Task: estimate the MACE-MPA-0 (machine-learned potential) result for PdAl2 (Fm-3m, No. 225).
Answer: volume 17 Å³/atom

Task: estimate the SG4 result for AgAlTe2 (P-4m2).
Answer: volume 30 Å³/atom
Measurements on AgAlTe2 (I-42d) find a volume of 29.31 Å³/atom (diffraction).

Q: What does rev-vdW-DF2 give for TeSe2 (R-3m, No. 166) (under biaxial strain of +1% in the (0001) plane)?
A: The volume is 28 Å³/atom.

Task: estimate the r²SCAN+D3(BJ) result for RbCaCO3F (P-6m2, No. 187).
Answer: volume 15 Å³/atom
Experimentally, RbCaCO3F (P-62m) has a volume of 15.51 Å³/atom (293 K, diffraction).

Task: estimate the optPBE-vdW result for HgB2Si8N8 (P-3m1, No. 164).
Answer: volume 20 Å³/atom

Q: What does GFN1-xTB (tight binding) give for SiSn (P63mc)?
A: The volume is 27 Å³/atom.

Task: estimate the r2SCAN meta-GGA result for BiSb7 (R3m).
Answer: volume 33 Å³/atom

Task: estimate the PBEsol+D3 result for AlAsO4 (Cmmm).
Answer: volume 9 Å³/atom
When AlAsO4 (P3121) is measured, the volume is 13.66 Å³/atom (diffraction).

Task: estimate the MACE-MPA-0 (machine-learned potential) result for Zn4Se3Te (Cm).
Answer: volume 25 Å³/atom

Task: estimate the PET-MAD-S 1.6 (machine-learned potential) result for AlBP2 (P3m1, No. 156) (under uniaxial strain of -1% in the [11-20] direction).
Answer: volume 16 Å³/atom

Task: estimate the r2SCAN meta-GGA result for La2Ag3Cu (Cm, No. 8).
Answer: volume 23 Å³/atom

Task: estimate the HSE12s result for CaAuZn2Sn (I4mm, No. 107).
Answer: volume 22 Å³/atom

Task: estimate the PET-OMat-S (machine-learned potential) result for AlBAsSb (Pmm2) (+4.5% uniaxial strain along [001]).
Answer: volume 22 Å³/atom

Task: estimate the DFT-LDA result for Al2SnTe (I-42d, No. 122).
Answer: volume 29 Å³/atom

Task: estimate the r2SCAN meta-GGA result for K2TlCl3 (Immm, No. 71) (under biaxial strain of +0.5% in the (100) plane).
Answer: volume 32 Å³/atom

Q: What does DFT (PBEsol) give for CdLaSn (P6_3/mmc, No. 194)?
A: The volume is 27 Å³/atom.